Formula	Symmetry	Case	Method	Remark	Result	lab value
Ba<sub>3</sub>LaO<sub>4</sub> (barium lanthanum oxide)	R-3m, No. 166	(01-18)-oriented surface	DFT (r2SCAN)	-	work function Φ 2.39 eV	-
intermetallic ZrIrZn	Cmcm, No. 63	compare: mixture	DFT (LDA)	-	volume in the local-density approximation 16.29 Å^3/atom; E<sub>f</sub> (LDA) -0.727 eV atom⁻¹	-
intermetallic LaRhIn<sub>2</sub>	Cmcm, No. 63	V<sub>La</sub><sup>0</sup>	DFT (r2SCAN)	-	net magnetic moment of the vacancy supercell relative to the pristine supercell 0.00 Bohr magnetons	-
intermetallic TaPd<sub>5</sub>	C2/m, No. 12	-	DFT (r2SCAN)	-	bulk modulus B 207 GPa	-
ScGa<sub>15</sub>Te<sub>8</sub>Se<sub>32</sub> (110)	I-4, No. 82	-	DFT (r2SCAN)	-	E<sub>surf</sub> 0.23 J/m^2	-
intermetallic YZrBi	I4/mmm, No. 139	compare: mixture	RPBE	-	V<sub>0</sub> (RPBE) 27.39 Å^3/atom; energy of formation E<sub>f</sub> at the RPBE level -0.548 eV atom⁻¹; RPBE max. site moment 0.00 Bohr magnetons	-
Ba<sub>3</sub>SnS<sub>4</sub> (barium tin sulfide)	Pm-3m, No. 221	-	DFT (r2SCAN)	-	formation energy -1.88 eV atom⁻¹	-
SmPtGa4	Cmcm	-	DFT (r2SCAN)	4f moments left out	net spin moment 0.00 μB per atom	-
Cu2BeSnTe4	I-4	-	hybrid DFT (HSE06)	-	calculated VBM–CBM gap 0.74 eV	-
La<sub>4</sub>Ti<sub>3</sub>O<sub>12</sub> (lanthanum titanium oxide)	R-3, No. 148	-	r²SCAN+U	-	bulk modulus B 164 GPa	-
intermetallic CaNiIn<sub>4</sub>	Cmcm, No. 63	-	DFT (r2SCAN)	-	V/N 22.4 Å^3/atom	volume 22.13 Å³/atom (diffraction)
zircon-type scandium orthoarsenate	-	-	DFT (r2SCAN)	-	net spin moment 0.00 μB per atom	-
O'3-NaNiO2	C2/m	(10-1) surface	DFT (r2SCAN)	-	E<sub>surf</sub> 0.49 J/m^2	-
In5Ge	Cmmm	-	DFT (r2SCAN)	-	formation energy 0.10 eV atom⁻¹	-
Ag<sub>3</sub>SnTe<sub>3</sub> (silver tin telluride)	R-3, No. 148	(01-12)-oriented surface	DFT (r2SCAN)	-	work function Φ 5.06 eV	-
intermetallic Er<sub>2</sub>Mg<sub>3</sub>In<sub>3</sub>	Pmmm, No. 47	-	r²SCAN+rVV10	-	formation energy -0.41 eV atom⁻¹	-